Simulation summary

formula  symmetry  case  method  result  observed
HfZr  P-6m2  +1% biaxial strain in the (0001) plane  DFT-PBEsol  lowest zone-center optical phonon frequency (negative if imaginary) 83.25 cm-1  -
Ni3Al4  C2/m  -  SevenNet-l3i5 (machine-learned potential)  lowest zone-center optical phonon frequency (negative if imaginary) 118.3 cm-1  -
WAsBr  -  freestanding sheet, +0.5% in-plane biaxial strain  DFT-r2SCAN  lowest zone-center optical phonon frequency (negative if imaginary) 137.9 cm-1  -
Fe5Mn3  Cmm2  -  MEAM (force field)  lowest zone-center optical phonon frequency (negative if imaginary) 39.89 cm-1  -
AcN  P63mc  +0.75% biaxial strain in the (0001) plane  DFT-PBEsol  lowest zone-center optical phonon frequency (negative if imaginary) 63.68 cm-1  -
AlGaMgSe4  I-4  at 4 GPa  DFT-PBEsol  lowest zone-center optical phonon frequency (negative if imaginary) 78.40 cm-1; average high-frequency dielectric constant 6.745; polarization-averaged long-wavelength refractive index 2.597; double refraction (ne − no) 0.028  -
MoSSe  -  freestanding sheet, -1% in-plane biaxial strain  Stillinger-Weber (force field)  lowest zone-center optical phonon frequency (negative if imaginary) 202.0 cm-1  -
ZnCdSeTe  Pmm2  -  DFT-PBE  lowest zone-center optical phonon frequency (negative if imaginary) 45.62 cm-1  -
ZrS2  -  freestanding sheet, -0.75% in-plane biaxial strain  DFT-PBEsol  lowest zone-center optical phonon frequency (negative if imaginary) 158.9 cm-1  -
RhAgCuIn  Pmmm  -  SevenNet-0 (machine-learned potential)  lowest zone-center optical phonon frequency (negative if imaginary) 88.27 cm-1  -
Ba2ZrRuO6  P4/mmm  -  MACE-MPA-0 (machine-learned potential)  lowest zone-center optical phonon frequency (negative if imaginary) 82.55 cm-1  -
WSSe  P-3m1  under uniaxial strain of +2.4% in the [1-100] direction, other dimensions fixed  PBE+D3(BJ)  lowest zone-center optical phonon frequency (negative if imaginary) 25.63 cm-1  -
TiSiO4  F-43m  -  DFT-PBE  lowest zone-center optical phonon frequency (negative if imaginary) 21.50 cm-1; average high-frequency dielectric constant 2.600; polarization-averaged long-wavelength refractive index 1.612; double refraction (ne − no) 0.000  -
NiCl2  -  sheet  PET-OMat-S (machine-learned potential)  lowest zone-center optical phonon frequency (negative if imaginary) 157.9 cm-1  -
Ta3C2  P63/mmc  -  DFT-PBE  lowest zone-center optical phonon frequency (negative if imaginary) -69.20 cm-1  -
CdCl2  R-3m  -  DFT (LDA)  lowest zone-center optical phonon frequency (negative if imaginary) 136.2 cm-1  -
LaHg2  P6/mmm  -2% biaxial strain in the (0001) plane  PET-OMat-S (machine-learned potential)  lowest zone-center optical phonon frequency (negative if imaginary) 33.02 cm-1  -
CuAu-ordered GaInSb2  -  +2.4% axial strain in the [100] direction  DFT-PBEsol  lowest zone-center optical phonon frequency (negative if imaginary) 42.53 cm-1  -
Bi2Te3  -  freestanding sheet, -1% in-plane biaxial strain  DFT-PBE  lowest zone-center optical phonon frequency (negative if imaginary) 32.88 cm-1  -
Al2GaAsSb2  P3m1  under biaxial strain of -1.5% in the (0001) plane  DFT (LDA)  lowest zone-center optical phonon frequency (negative if imaginary) 45.02 cm-1  -
CdIrLi2  F-43m  -  PET-OMAD-S (machine-learned potential)  lowest zone-center optical phonon frequency (negative if imaginary) 145.9 cm-1  -
beta-Si3N4  -  -  DFT-PBEsol  lowest zone-center optical phonon frequency (negative if imaginary) 174.3 cm-1; average high-frequency dielectric constant 4.307; polarization-averaged long-wavelength refractive index 2.075; double refraction (ne − no) 0.019  electronic permittivity = 4, refractive index = 2.05 (β, at 589 nm, least principal value)
HP3-SiS2  -  -1.5% axial strain in the [100] direction  DFT-PBE  lowest zone-center optical phonon frequency (negative if imaginary) 115.9 cm-1  -
SrO2  I4/mmm  -  DFT-PBEsol  lowest zone-center optical phonon frequency (negative if imaginary) 40.76 cm-1; average high-frequency dielectric constant 3.375; polarization-averaged long-wavelength refractive index 1.837; double refraction (ne − no) 0.073  -